Computed values

## BaSnO3 (barium stannate) [P4/mmm], lattice parameters set to SrSnO3 values
HSE06@PBE results
theoretical energy gap: 2.85 eV
expt.: unstrained BaSnO3 (cubic perovskite, Pm-3m): band gap = 2.95 eV (single crystal, optical transmission)

## MnPtNi2 [Pmm2], +2% (001) biaxial strain
PBEsol results
atomic volume: 12.6 Å3/atom

## Co2C [Pnnm], +3.6% biaxial strain in the (001) plane
PBE results
lattice constant a: 4.516 Å
unit cell dimension b: 4.519 Å
c-axis length: 2.788 Å
mass density: 7.579 g/cm^3
average distance from each atom to its closest neighbor: 1.892 Å
minimum first-shell distance around C: 1.892 Å
expt.: Co2C (Pnnm): a = 4.465 Å (powder, on the paper's own axes); unstrained Co2C (Pnnm): density = 7.76 g/cm³

## 3R-WS2 [R3m], +2% uniaxial strain along [0001], other dimensions held
GFN1-xTB (tight binding) results
remark: doubtful
electron effective mass m*: 0.60 m_0

## Sn2S3Se [Ima2], +1% (001) biaxial strain
PBE results
theoretical energy gap: 0.77 eV

## Ru4GeSi3 [R3]
B3PW91 results
theoretical minimum direct energy gap: 1.212 eV

## PbBi2RuO6 [Pmm2]
r2SCAN results
lattice constant a: 3.979 Å
unit cell dimension b: 7.342 Å
c-axis length: 5.627 Å
mass density: 8.307 g/cm^3
average distance from each atom to its closest neighbor: 2.064 Å
minimum first-shell distance around Ru: 1.793 Å

## CuBr2 (copper(II) bromide) [C2/m], -0.8% (001) biaxial strain
PBE+D3(BJ) results
atomic volume: 24.2 Å3/atom
expt.: unstrained CuBr2 (C2/m): volume = 25.58 Å³/atom (293 K, diffraction)

## LiInO2 (lithium indium oxide) [P4/nmm], +0.75% (001) biaxial strain
PBE+D3(BJ) results
remark: doubtful
theoretical minimum direct energy gap: 1.288 eV

## wurtzite AlN [P63mc], +1% biaxial strain in the (0001) plane
PBEsol results
strain-induced change in total energy: 2.805 meV atom⁻¹
mean biaxial stress (tension positive): 4.352 GPa

## Sr2ZrRuO6 [I4/m]
PBEsol results
spin polarisation of the electronic states near the Fermi level: -94.64 %
largest single-site spin moment (m_max): 1.388 μB

## WTi3O8 [C2/m], +0.75% (010) biaxial strain
PBE results
atomic volume: 11.1 Å3/atom

## InGaS3 [Cm], -0.75% (010) biaxial strain
PET-MAD-S 1.6+D3(BJ) (machine-learned potential) results
atomic volume: 20.9 Å3/atom

## WReS4 [P-6m2], under an applied pressure of 4 GPa
rev-vdW-DF2 results
volumetric change: -6.849 %

## WMo3Se4Te4 [Imm2], +0.75% (010) biaxial strain
PBE results
directionally averaged hole effective mass (harmonic mean): 1.169 m_0

## tetragonal BaO2 [I4/mmm], +1.6% biaxial strain in the (100) plane, other dimensions held
PBEsol results
ε_s: 18.5
expt.: unstrained BaO2 (I4/mmm): static permittivity = 10.7 (298 K, at 2 MHz)

## Fe2PtNi5 [P4/mmm], +1% [001] uniaxial strain
LDA results
magnetization M: 1.15 μB/atom

## Ti2Sn2MoSe10, two-dimensional structure
PBE results
work function φ: 5.48 eV

## Fe6Al2SnSi3 [P3m1]
PBEsol results
magnetization M: 0.67 μB/atom

## AsF5 (arsenic pentafluoride) [I4/m], under an applied pressure of 0.5 GPa
HSE06@PBE results
theoretical energy gap: 6.04 eV

## Sr2RuSnO6 [I4/m], -0.5% [001] uniaxial strain
PBEsol results
average transverse strain: 0.161 %

## PdSeS [P21/c]
rev-vdW-DF2 results
remark: without LO-TO splitting
highest optical phonon frequency at Γ: 404 cm⁻¹

## B2 CuPd [Pm-3m]
PBE results
atomic volume: 13.7 Å3/atom
expt.: volume = 13.34 Å³/atom (diffraction)

## Ba3ZrTi2O9 [P4/mmm], +0.5% (001) biaxial strain
rigid-ion Morse (force field) results
atomic volume: 13.6 Å3/atom